Experiment gives MnCoRhGa (alloy, Fm-3m) a saturation moment per atom of 0.8475 μB (5 K, SQUID magnetometry). r²SCAN predicts that MnCoRhGa (space group F-43m) has a net spin moment of 0.00 μB per atom. r²SCAN gives TlBa2CuHgO5 (space group I4mm, no. 107) a net spin moment of 0.00 μB per atom.